Calculated properties

r2SCAN+rVV10 gives La₂TeI₂ [R3̄m] a bulk modulus of 22 GPa. r²SCAN predicts that TaWB2 [I-4m2] has a bulk modulus of 328 GPa. In experiments on Ta0.5W0.5B (alloy, Cmcm), the bulk modulus is 337 GPa (radial X-ray diffraction in a diamond-anvil cell). r²SCAN predicts that Cs₃Fe₄Co₂As₆ (cesium iron cobalt arsenide) [Immm] has a crystallographic density D_x of 5.53 g cm⁻³, a formation energy with respect to competing phases of 45 meV/atom, a crystal binding energy relative to isolated atoms of 3.52 eV atom⁻¹ and a N(E_F) of 0.33 per eV per atom. r²SCAN gives La₃Ni₂C₂ (lanthanum nickel carbide) [I4̄m2] a volume per atom of 21.5 Å^3/atom. r²SCAN predicts that the (312) surface of Co2B [I4/mcm] has an E_surf of 2.78 J/m^2. GGA-PBEsol predicts that Fe₆Be₃Ga₂Si₅ (iron beryllium gallium silicide) [P4/mmm] has a shear modulus of 120 GPa and an E of 300 GPa. r2SCAN, intrinsic part, bands filled at 300 K predicts that BiSn2Te3 [Cmcm] has an intrinsic spin Hall conductivity calculated with r²SCAN of 2 ħ/e S/cm and a σ_SH (r2SCAN, spin ∥ spin current) of 160 ħ/e S/cm. r²SCAN predicts that Fe4Co4BeAl3Si4 [P-43m] (spin-orbit: if heavy) has a r2SCAN resistivity of a square wire of width 8 nm at room temperature, including any spin-orbit correction of 31.2 μΩ-cm.